Calculated properties

Within r²SCAN, YCu<sub>2</sub>O<sub>4</sub> [I4<sub>1</sub>/a] (+1.5% biaxial strain in the (001) plane) is found to have an a of 5.722 Å, a unit-cell edge length c of 9.487 Å, a density of 5.986 g/cm³, a nearest-neighbor distance averaged over all atoms of 1.959 Å, a distance from copper to the closest atom in its first coordination shell of 1.889 Å and a largest Cu–ligand distance in the first coordination shell of 1.897 Å.
Within r2SCAN+D3(BJ), HfZr<sub>2</sub>TaSe<sub>8</sub> [P2/m] (+2.4% uniaxial strain along [100]) is found to have an a of 6.560 Å, a length of lattice vector b of 3.674 Å, a unit-cell edge length c of 12.34 Å, a density of 6.555 g/cm³, a nearest-neighbor distance averaged over all atoms of 2.647 Å and a distance from selenium to the closest atom in its first coordination shell of 2.621 Å.
Within r²SCAN, Mg7MnO8 [P4/mmm] is found to have an a of 4.233 Å, a unit-cell edge length c of 8.470 Å, a density of 3.863 g/cm³, a nearest-neighbor distance averaged over all atoms of 2.096 Å, a distance from oxygen to the closest atom in its first coordination shell of 2.045 Å and a largest O–ligand distance in the first coordination shell of 2.190 Å.
Within HSE, ZnNbVO<sub>6</sub> [Cm] is found to have an a of 9.539 Å, a length of lattice vector b of 3.652 Å, a unit-cell edge length c of 6.555 Å, a density of 4.798 g/cm³, a nearest-neighbor distance averaged over all atoms of 1.793 Å and a conventional unit cell angle β of 112.3 deg.
Within GGA-PBEsol, Be<sub>5</sub>Fe [F-43m] (no spin) is found to have an a of 5.772 Å, a density of 3.486 g/cm³ and a nearest-neighbor distance averaged over all atoms of 2.144 Å. In the lab, Be5Fe (UNi5 type, F-43m) shows a = 5.884 Å. In the lab, Be5Fe (phase not stated) shows a density of 3.289 g/cm³ (X-ray density).
A15 Mo3Al [Pm-3n] (+0.75% biaxial strain in the (111) plane) was studied in r²SCAN, where its a equals 4.965 Å, its density equals 8.545 g/cm³, its nearest-neighbor distance averaged over all atoms equals 2.553 Å, its distance from molybdenum to the closest atom in its first coordination shell equals 2.482 Å, its largest Mo–ligand distance in the first coordination shell equals 3.058 Å and its strain perpendicular to the (111) plane equals -0.627 %. In experiments on unstrained Mo3Al (A15, Pm-3n), a = 4.95 Å. In experiments on unstrained Mo3Al (Pm-3n), the density is 8.2 g/cm³.
Within r²SCAN, CrPt<sub>2</sub>Cd [P4/mmm] (-2.4% uniaxial strain along [110]) is found to have an a of 2.825 Å, a unit-cell edge length c of 7.809 Å, a density of 14.79 g/cm³, a nearest-neighbor distance averaged over all atoms of 2.696 Å, a distance from platinum to the closest atom in its first coordination shell of 2.654 Å and a largest Pt–ligand distance in the first coordination shell of 2.936 Å.
Al<sub>2</sub>Cu [P-3m1] was studied in r²SCAN, where its a equals 2.750 Å, its unit-cell edge length c equals 13.11 Å, its density equals 4.547 g/cm³ and its nearest-neighbor distance averaged over all atoms equals 2.617 Å. As measured, Al2Cu (C16, I4/mcm) has a density of 4.357 g/cm³.
TiMnV<sub>4</sub>Mo<sub>2</sub> [Pmmn] (-1.6% biaxial strain in the (001) plane) was studied in r²SCAN, where its a equals 2.969 Å, its length of lattice vector b equals 4.312 Å, its unit-cell edge length c equals 17.09 Å, its density equals 7.567 g/cm³, its nearest-neighbor distance averaged over all atoms equals 2.538 Å and its distance from titanium to the closest atom in its first coordination shell equals 2.618 Å.
Al<sub>2</sub>SnSi<sub>3</sub>O<sub>11</sub> [P1] was studied in r2SCAN+D3(BJ), where its a equals 5.233 Å, its length of lattice vector b equals 5.261 Å, its unit-cell edge length c equals 9.404 Å, its density equals 3.203 g/cm³ and its nearest-neighbor distance averaged over all atoms equals 1.663 Å.
ZrV2Te4 [C2/m] was studied in GGA-PBEsol, where its a equals 14.26 Å, its length of lattice vector b equals 3.843 Å, its unit-cell edge length c equals 6.896 Å, its density equals 7.025 g/cm³, its nearest-neighbor distance averaged over all atoms equals 2.736 Å and its conventional unit cell angle β equals 118.4 deg.
Within r²SCAN, U2Mo [I4/mmm] is found to have an a of 3.408 Å, a unit-cell edge length c of 9.654 Å, a density of 16.94 g/cm³ and a nearest-neighbor distance averaged over all atoms of 2.832 Å. Measurements on U2Mo (I4/mmm) find a = 3.427, c = 9.854 Å (MoSi2 type).
Within r²SCAN, ordered In<sub>0.75</sub>Ga<sub>0.25</sub>P [R-3m] (at 6 GPa) is found to have an a of 3.744 Å, a unit-cell edge length c of 36.76 Å, a density of 6.007 g/cm³, a nearest-neighbor distance averaged over all atoms of 2.630 Å, a distance from gallium to the closest atom in its first coordination shell of 2.552 Å and a largest Ga–ligand distance in the first coordination shell of 2.552 Å.
Within HSE, YScO4 [Cm] (+0.5% biaxial strain in the (001) plane) is found to have an a of 6.725 Å, a length of lattice vector b of 3.561 Å, a unit-cell edge length c of 5.919 Å, a density of 4.660 g/cm³, a nearest-neighbor distance averaged over all atoms of 1.916 Å and a distance from oxygen to the closest atom in its first coordination shell of 1.446 Å.
NbW<sub>8</sub> [I4/mmm] (+1.5% biaxial strain in the (001) plane) was studied in r²SCAN, where its a equals 9.701 Å, its unit-cell edge length c equals 3.149 Å, its density equals 17.52 g/cm³, its nearest-neighbor distance averaged over all atoms equals 2.755 Å, its distance from tungsten to the closest atom in its first coordination shell equals 2.731 Å and its largest W–ligand distance in the first coordination shell equals 2.799 Å.
Within GGA-PBEsol, HfTi<sub>3</sub>Si<sub>2</sub>C<sub>6</sub> [P3m1] (+0.8% uniaxial strain along [11-20]) is found to have an a of 3.276 Å, a unit-cell edge length c of 16.09 Å, a density of 4.975 g/cm³, a nearest-neighbor distance averaged over all atoms of 1.968 Å, a distance from silicon to the closest atom in its first coordination shell of 1.859 Å and a largest Si–ligand distance in the first coordination shell of 1.975 Å.
Within r2SCAN+D3(BJ), 6R-TaSe<sub>2</sub> (-0.5% uniaxial strain along [11-20]) is found to have an a of 3.465 Å, a unit-cell edge length c of 37.89 Å, a density of 8.596 g/cm³, a nearest-neighbor distance averaged over all atoms of 2.587 Å, a distance from tantalum to the closest atom in its first coordination shell of 2.584 Å and a largest Ta–ligand distance in the first coordination shell of 2.596 Å. In the lab, unstrained TaSe2 (2H, P63/mmc) shows a density of 8.66 g/cm³. In the lab, unstrained TaSe2 (6R, R3m) shows a = 3.46 Å.
C<sub>8</sub>H<sub>7</sub>BrO<sub>2</sub>Ru [P-1] was studied in r2SCAN+D3(BJ), where its a equals 6.741 Å, its length of lattice vector b equals 7.476 Å, its unit-cell edge length c equals 9.597 Å, its density equals 2.331 g/cm³, its nearest-neighbor distance averaged over all atoms equals 1.232 Å and its distance from hydrogen to the closest atom in its first coordination shell equals 1.077 Å. In the lab, C8H7BrO2Ru (P-1) shows a = 6.108, b = 6.854, c = 11.658 Å (single crystal, 150 K, single-crystal X-ray diffraction, on the paper's own axes).
Mg<sub>3</sub>CdZn<sub>3</sub>O<sub>7</sub> [R3m] (-2.4% biaxial strain in the (0001) plane) was studied in r²SCAN, where its a equals 3.182 Å, its unit-cell edge length c equals 57.68 Å, its density equals 4.860 g/cm³, its nearest-neighbor distance averaged over all atoms equals 1.966 Å, its distance from oxygen to the closest atom in its first coordination shell equals 1.934 Å and its largest O–ligand distance in the first coordination shell equals 2.195 Å.
Within r²SCAN, Sn5Pb3Si2 [Imm2] (-1.5% biaxial strain in the (010) plane) is found to have an a of 4.453 Å, a length of lattice vector b of 4.621 Å, a unit-cell edge length c of 32.20 Å, a density of 6.372 g/cm³, a nearest-neighbor distance averaged over all atoms of 2.736 Å and a distance from silicon to the closest atom in its first coordination shell of 2.650 Å.
Hg<sub>4</sub>SSe<sub>2</sub>Te [R3m] was studied in r²SCAN, where its a equals 4.401 Å, its unit-cell edge length c equals 43.20 Å, its density equals 7.700 g/cm³, its nearest-neighbor distance averaged over all atoms equals 2.658 Å, its distance from tellurium to the closest atom in its first coordination shell equals 2.790 Å and its largest Te–ligand distance in the first coordination shell equals 2.833 Å.
Fe5CoNi2 [I4/mmm] was studied in GGA-PBEsol, where its a equals 3.440 Å, its unit-cell edge length c equals 14.76 Å, its density equals 8.663 g/cm³, its nearest-neighbor distance averaged over all atoms equals 2.433 Å, its distance from nickel to the closest atom in its first coordination shell equals 2.433 Å and its largest Ni–ligand distance in the first coordination shell equals 2.482 Å.
Mg<sub>3</sub>Nb<sub>6</sub>O<sub>11</sub> [P-3m1] (-0.75% biaxial strain in the (0001) plane) was studied in HSE, where its a equals 5.979 Å, its unit-cell edge length c equals 7.481 Å, its density equals 5.782 g/cm³, its nearest-neighbor distance averaged over all atoms equals 2.029 Å, its distance from oxygen to the closest atom in its first coordination shell equals 1.966 Å and its largest O–ligand distance in the first coordination shell equals 2.205 Å. In the lab, unstrained Mg3Nb6O11 (P-3m1) shows a = 6.042, c = 7.468 Å (diffraction).
Within r²SCAN, Y<sub>2</sub>IrPd<sub>3</sub> [R-3m] (at 12 GPa) is found to have an a of 5.214 Å, a unit-cell edge length c of 13.12 Å, a density of 11.12 g/cm³, a nearest-neighbor distance averaged over all atoms of 2.765 Å, a distance from iridium to the closest atom in its first coordination shell of 2.655 Å and a largest Ir–ligand distance in the first coordination shell of 2.655 Å.
ScP [P6<sub>3</sub>/mmc] (started as NiAs type) was studied in r²SCAN, where its a equals 3.736 Å, its unit-cell edge length c equals 6.448 Å, its density equals 3.236 g/cm³, its nearest-neighbor distance averaged over all atoms equals 2.693 Å and its shortest Sc nearest-neighbor distance equals 2.693 Å. Experiment gives ScP (Fm-3m) a density of 3.364 g/cm³ (X-ray).
Within r²SCAN, Ti5Pt4Au [P4/mmm] is found to have an a of 2.823 Å, a unit-cell edge length c of 19.48 Å, a density of 13.01 g/cm³ and a nearest-neighbor distance averaged over all atoms of 2.773 Å.
ZrTaNb [P3m1] was studied in r²SCAN, where its a equals 4.755 Å, its unit-cell edge length c equals 2.987 Å, its density equals 10.37 g/cm³, its nearest-neighbor distance averaged over all atoms equals 2.873 Å, its distance from niobium to the closest atom in its first coordination shell equals 2.848 Å and its largest Nb–ligand distance in the first coordination shell equals 2.987 Å.
Within GGA-PBEsol, AgFeSnSe<sub>4</sub> [Imma] (-1% biaxial strain in the (001) plane) is found to have an a of 7.274 Å, a length of lattice vector b of 7.645 Å, a unit-cell edge length c of 10.98 Å, a density of 6.508 g/cm³, a nearest-neighbor distance averaged over all atoms of 2.458 Å and a distance from silver to the closest atom in its first coordination shell of 2.560 Å.
Within r2SCAN+D3(BJ), BNH<sub>2</sub> [P4<sub>3</sub>2<sub>1</sub>2] (at 1 GPa) is found to have an a of 5.151 Å, a unit-cell edge length c of 15.28 Å, a density of 1.319 g/cm³, a nearest-neighbor distance averaged over all atoms of 1.099 Å, a distance from hydrogen to the closest atom in its first coordination shell of 1.008 Å and a largest H–ligand distance in the first coordination shell of 1.193 Å. In experiments on BNH2 (tetragonal, P41212) at ambient pressure, a = 5.463, c = 16.315 Å (160 K) and the density is 1.115 g/cm³ (115 K, calculated from lattice parameters).
CuS2C2O6F6 [P-1] was studied in r2SCAN+D3(BJ), where its a equals 4.728 Å, its length of lattice vector b equals 4.870 Å, its unit-cell edge length c equals 10.52 Å, its density equals 2.884 g/cm³ and its nearest-neighbor distance averaged over all atoms equals 1.427 Å. Experimentally, it has a = 4.99 Å (synchrotron X-ray powder diffraction, on the paper's own axes).
Ru<sub>3</sub>Ir<sub>4</sub>Co [Amm2] was studied in r²SCAN, where its a equals 3.784 Å, its length of lattice vector b equals 7.578 Å, its unit-cell edge length c equals 7.561 Å, its density equals 17.33 g/cm³, its nearest-neighbor distance averaged over all atoms equals 2.635 Å and its distance from cobalt to the closest atom in its first coordination shell equals 2.640 Å.
Within r²SCAN, Pb<sub>2</sub>ZnHgTe<sub>4</sub> [P2/m] (at 4.5 GPa) is found to have an a of 7.421 Å, a length of lattice vector b of 4.270 Å, a unit-cell edge length c of 7.462 Å, a density of 8.866 g/cm³, a nearest-neighbor distance averaged over all atoms of 2.954 Å and a distance from mercury to the closest atom in its first coordination shell of 2.969 Å.